With r²SCAN, we obtain for LiCaCu₂P₂ [P3̄m1, #164] a ΔEf of -0.73 eV per atom.
Calculations on LuPt₂Al₂ [P4/nmm, #129] with r²SCAN yield a ΔEf of -1.16 eV per atom.
Calculations on K2TlAgF6 [P21/c] with r²SCAN yield a calculated density of 4.88 g/cc, an energy relative to competing phases of 22 meV per atom and an energy of cohesion of 3.48 eV per atom.
Calculations on Sr₂OTe [I4̄2d, #122] with HSE yield a volume per atom of 28.8 Å^3/atom.
With GGA-PBE, we obtain for UHfTe₃ [Cmcm, #63] a highest magnetic moment on any atom of 2.71 Bohr magnetons, a spontaneous magnetization of 0.26 T, an absolute spin polarisation at the Fermi level of 68 % and an energetic preference for ferromagnetism over the lowest-lying alternative ordering of 10 meV per magnetic atom.
With HSEsol, we obtain for ordered Mg₀.₅Zn₀.₅Te [P4̄m2, #115] a net spin moment of 0.00 Bohr magnetons per atom.
Calculations on KAg2PS4 [I-42m] with DD-RSH-CAM with spin-orbit coupling yield a theoretical band gap Eg of 2.86 eV. Measurements on KAg2PS4 (I-42m) find a band gap of 2.92 eV (powder, optical absorption edge).
Calculations on BiHf₂TaO₈ [P2, #3] with HSE yield a theoretical direct band gap of 4.70 eV.
Calculations on SbAsTe₃ [R3m, #160] with r2SCAN+D4 yield a volume per atom of 30.7 Å^3/atom.
Calculations on SbAsO₄ [C2/c, #15] with r2SCAN+D4 yield a theoretical band gap Eg of 2.77 eV.
With GGA-PBEsol, we obtain for Li2BaGeS4 [I-42m] a net spin moment of 0.00 Bohr magnetons per atom.
With r2SCAN+U, we obtain for Ca2Fe3O7 [P-1] a calculated density of 4.64 g/cc and an energy relative to competing phases of 46 meV per atom.
With r²SCAN, we obtain for Sc₂CBi [P6₃/mmc, #194] a ΔEf of -0.78 eV per atom.
With GGA-PBE, we obtain for Li₇Sn [R3̄m, #166] a volume per atom of 18.8 Å^3/atom.
Calculations on vacancy-ordered double perovskite Cs₂PdI₆ with HSE yield a theoretical direct band gap of 0.57 eV.
Calculations on Cs₂CrF₄ [Cmce, #64] with r2SCAN+U yield a ΔEf of -2.91 eV per atom.
With HSE, we obtain for CsAgSc₂S₄ [R3̄m, #166] a theoretical band gap Eg of 2.37 eV.
With PBEsol+DMFT at 600 K, we obtain for Na₂MnO₄ [Fd3̄m, #227] (double counting: following, kelvin: 600) a magnetic-ion contribution to the states at the poorer edge of that gap of 0.0 %.
Calculations on Co₄Fe₅Ge₃O₁₆ [Cm, #8] with r2SCAN+U (remark: the magnetic order is undecided) yield a highest magnetic moment on any atom of 3.93 Bohr magnetons, a spontaneous magnetization of 1.10 T and an energetic preference for ferromagnetism over the lowest-lying alternative ordering of -28.2 meV per magnetic atom.
Calculations on ZrVFe₄Sn₂ [P4/mmm, #123] with DFT-LDA (remark: the magnetic order is undecided) yield a highest magnetic moment on any atom of 0.40 Bohr magnetons, a spontaneous magnetization of 0.00 T, an absolute spin polarisation at the Fermi level of 0.0 % and an energetic preference for ferromagnetism over the lowest-lying alternative ordering of -2 meV per magnetic atom.
Calculations on NiCr2O4 [C2/m] with r²SCAN yield a net spin moment of 0.14 Bohr magnetons per atom. In the lab, NiCr2O4 (spinel, Fd-3m) shows a saturation moment per atom of 0.043 μB.
With r2SCAN+rVV10, we obtain for Sr₂C₆(CO₃)Cl₂ [Amm2, #38] a volume per atom of 15.8 Å^3/atom.
With HSE, we obtain for PtO₂ [C2/m, #12] a theoretical band gap Eg of 2.15 eV. In the lab, PtO2 (P-3m1) shows a band gap of 1.3 eV (film, optical).
With r2SCAN+rVV10, we obtain for BaNbO₃Br [I4mm, #107] a net spin moment of 0.00 Bohr magnetons per atom.